{"compound": "K2NiF4-type Ca2SiO4", "space_group": "I4/mmm", "system": "+1% biaxial strain in the (100) plane", "method": "rigid-ion Morse (force field)", "atomic volume [A^3/atom]": 11.1, "observed": "unstrained Ca2SiO4 (P21/c): volume 12.33 Å³/atom (diffraction)"}
{"compound": "Hg3BeSeTe3", "space_group": "Pmm2, No. 25", "method": "PET-OMAD-S (machine-learned potential)", "atomic volume [A^3/atom]": 29.6}
{"compound": "InGaAl3P5", "space_group": "R3m, No. 160", "method": "PET-MAD-S 1.6 (machine-learned potential)", "atomic volume [A^3/atom]": 21.5}
{"compound": "GeSi3", "space_group": "R-3", "method": "MS-B86bl", "atomic volume [A^3/atom]": 18.9}
{"compound": "SrLa2F8", "space_group": "C2/m", "method": "DFT-r2SCAN", "atomic volume [A^3/atom]": 15.1}
{"compound": "TiNi2", "space_group": "Cmcm, No. 63", "system": "+1% uniaxial strain parallel to [010]", "method": "MEAM (force field)", "remark": "doubtful: it relaxed to a cell whose proportions differ from the given one's by over 8%", "atomic volume [A^3/atom]": 12.9}
{"compound": "Cd2Zn4S5Se", "space_group": "R3m, No. 160", "method": "LDA+U", "atomic volume [A^3/atom]": 20.3}
{"compound": "ZrRu2Sn", "space_group": "Fm-3m, No. 225", "method": "MS-PBEl", "atomic volume [A^3/atom]": 16.6}
{"compound": "KBrF2", "space_group": "P63/mmc", "method": "DFT-r2SCAN", "atomic volume [A^3/atom]": 23.9}
{"compound": "CsClF2", "space_group": "Pnnm", "method": "DFT-r2SCAN", "atomic volume [A^3/atom]": 26.4}
{"compound": "zinc-blende ZnSe", "space_group": "F-43m", "method": "PET-MAD-S 1.6 (machine-learned potential)", "atomic volume [A^3/atom]": 22.7, "observed": "volume 22.76 Å³/atom (diffraction)"}
{"compound": "InGa4P2As3", "space_group": "R3m, No. 160", "method": "GFN1-xTB (tight binding)", "atomic volume [A^3/atom]": 23.6}